Calculated properties

CaGe [Cmcm] by GGA-PBEsol → volume 24 Å³/atom
ZrIr3 [Pm-3m], with the lattice vectors of TiIr3 by vdW-DF2 → calculated band gap 0.0 eV
YScAl2N4 [P4mm] by GW (G₀W₀@PBE) → calculated smallest direct gap 1.018 eV
In4AsN3 [P-43m] by PET-OMAD-S (machine-learned potential) → longitudinal speed of sound in a polycrystal 4.722 km/s, transverse speed of sound in a polycrystal 2.280 km/s, elastic Debye temperature 289.8 K
Ta2GaC MAX phase [P63/mmc] by GGA-PBEsol → density 13.18 g/cm³, mean distance to the nearest neighbour 2.322 Å, lattice constant a 3.095 Å, lattice constant c 13.48 Å, mean distance from the Ta site to its 3 nearest neighbours 2.165 Å [experiment: density = 13.01 g/cm³ (X-ray diffraction), a = 3.1, c = 13.57 Å (MAX phase)]
wurtzite AlN [P6_3mc], +0.5% equibiaxial strain in (0001) by PBEsol on HSE06 bands+SOC → electron mobility at 300 K (mean over directions) 780.7 cm²/(V s), electron mobility at 300 K (in the strained plane, on average) 911.2 cm²/(V s), electron mobility at 300 K (normal to the strained plane) 519.7 cm²/(V s), hole mobility at 300 K (mean over directions) 73.45 cm²/(V s), hole mobility at 300 K (in the strained plane, on average) 29.57 cm²/(V s), hole mobility at 300 K (normal to the strained plane) 161.2 cm²/(V s) [experiment: unstrained AlN (P63mc): electron mobility = 426 cm²/(V s); unstrained AlN (wurtzite, P63mc): hole mobility = 14 cm²/(V s) (highest value)]
ε-HfH2, +1.6% biaxial strain parallel to (001), zero out-of-plane strain by r²SCAN → resistivity from phonons at 300 K (in the basal plane) 13.13 μΩ cm, resistivity from phonons at 300 K (along c) 13.63 μΩ cm, electron-phonon coupling constant λ 0.221, electrons' mean free path at 300 K 15.96 nm
SrZn5 [P6/mmm] by GGA-PBEsol → volume 18 Å³/atom [experiment: SrZn5 (Pnma): volume = 19.59 Å³/atom (diffraction)]
2H-CuInO2 [P63/mmc] by PET-OMAD-S (machine-learned potential) → elastic constant C44 11.70 GPa, Poisson's ratio (Hill average) 0.389, longitudinal speed of sound in a polycrystal 5.220 km/s, transverse speed of sound in a polycrystal 2.222 km/s, elastic Debye temperature 312.8 K
Ta3Mo [P4/mmm] by GGA-PBEsol → resistivity from phonons at 300 K (in the basal plane) 11.65 μΩ cm, resistivity from phonons at 300 K (along c) 10.98 μΩ cm, electron-phonon coupling constant λ 0.735, electrons' mean free path at 300 K 5.114 nm
Sc2C [P-3m1] by GGA-PBEsol → volume 18 Å³/atom
BaCO3 [R3m], +3% uniaxial strain along [0001] by GGA-PBE → calculated smallest direct gap 4.468 eV
GaAl2As3 [I-4m2] by optB88-vdW → volume 24 Å³/atom
BN [F-43m] by PBE0@PBE → calculated band gap 6.5 eV [experiment: band gap = 6.0 eV (cubic)]
Li2PtAl [F-43m] by PET-OMAD-S (machine-learned potential) → volume 13 Å³/atom [experiment: volume = 13.47 Å³/atom (diffraction)]
Pd [Fm-3m] by r2SCAN+rVV10 → calculated band gap 0.0 eV [experiment: band gap = 0 eV (a metal, no gap)]
Au2CuIn [P3m1], with the lattice vectors of Au2AgIn by GGA-PBE (remark: doubtful) → density of states within about 0.2 eV of the Fermi level 0.272 states/eV per atom
rutile-type IrO2, at 3 GPa by GGA-PBE → density of states within about 0.2 eV of the Fermi level 0.507 states/eV per atom
rock-salt KCl [Fm-3m], at 8 GPa by GGA-PBEsol → volume 24 Å³/atom [experiment: KCl (Fm-3m) at ambient pressure: volume = 31.15 Å³/atom (diffraction)]
L12 ScAl3 by optB88-vdW → density of states within about 0.2 eV of the Fermi level 0.320 states/eV per atom
B2 CuPd [Pm-3m] by GGA-PBE → elastic constant C44 90.68 GPa, Drude plasma energy (mean over directions) 5.665 eV, resistivity times mean free path, ρλ (mean over directions) 9.695 10⁻¹⁶ Ω m², Poisson's ratio (Hill average) 0.366
GaBP2 [P3m1], at 3 GPa by r2SCAN+rVV10 → volume 15 Å³/atom
SrMg2Bi2 [P-3m1] by GGA-PBEsol (remark: without LO-TO splitting) → highest zone-center phonon 227 cm-1
zinc-blende GaSb [F-43m], +2.25% uniaxial strain along [111] by GGA-PBEsol → volume 29 Å³/atom